| formula | space group | lab value | functional | result |
|---|---|---|---|---|
| tetragonal Bi2 O11 Ra6 | I$\bar{4}$ | - | DFT (r2SCAN) | density 8.48 g/cm^3; energy above the convex hull of competing phases 27 meV per atom; cohesive energy 4.50 eV per atom |
| triclinic ordered Ga$_{0.5}$Al$_{1.5}$O$_3$ | P$\bar{1}$ | Ga0.5Al1.5O3 (alloy, R-3c): band gap = 7.88 eV (film, XPS energy-loss onset) | hybrid DFT (HSE06) | calculated minimum direct band gap 5.98 eV; bandgap calculated with spin–orbit coupling (SOC) 5.81 eV |